crystal  symmetry  functional  V/N [Å3/atom]  experiment
Ni3Ca  R-3m, rhombohedral  r²SCAN  14.2  -
W4Te7S  Pm  r2SCAN+D3(BJ)  25.1  -
AgCuRu6Ti8  Fmm2, orthorhombic  r²SCAN  14.7  -
CsS  P-62m, hexagonal  PET-OMAD-S (machine-learned potential)  37.9  CsS (Immm): volume 43.97 Å³/atom (diffraction)
tungsten trioxide (WO3)  P4/nmm, tetragonal  GGA-PBEsol  13.9  volume 13.83 Å³/atom (diffraction)
CuPt3Ca2  R-3m, rhombohedral  r2SCAN+SOC  18.0  -
Ru5Zr4Sc  P4/mmm, tetragonal  PET-MAD-S 1.6 (machine-learned potential)  17.3  -
ZnIn2SnN4  Pmm2  r²SCAN  14.6  -
SnPdBa  P2_13, cubic  SevenNet-l3i5 (machine-learned potential)  31.3  -
Li4S3OH4  Pm, monoclinic  AM05  13.7  -
Ti2Au3  P4/nmm  GGA-PBEsol  16.4  -
Cu2P  Fm-3m  GGA-PBEsol  13.4  -
Ga4Ba9  I4/m, tetragonal  r²SCAN  41.4  -
CsIBr  Cm, monoclinic  CAM-B3LYP  57.7  -
TaMo2ReSe8  Pmm2  HSE06+D3(BJ)  18.7  -
Cu4AuPd5  Amm2, orthorhombic  SevenNet-0 (machine-learned potential)  14.3  -
hafnium molybdate (HfMo2O8)  C2/m, monoclinic  r2SCAN+D3(BJ)  14.4  -
Zn3Pd2Sc3  P-62m, hexagonal  GGA-PBEsol  17.6  -
MgLiAs  F-43m, cubic  GGA-PBEsol  19.4  -
GaAlIn10P12  Cm, monoclinic  r²SCAN  24.8  -
HgZn2CdSTe3  Amm2, orthorhombic  MACE-MPA-0 (machine-learned potential)  30.4  -
W2S2TeSe  Imm2, orthorhombic  rev-vdW-DF2  20.5  -
CuBiSrS2Te  Cmcm, orthorhombic  PET-MAD-S 1.6 (machine-learned potential)  26.7  -
SnCuNi4  C2/m, monoclinic  MACE-MPA-0 (machine-learned potential)  12.4  -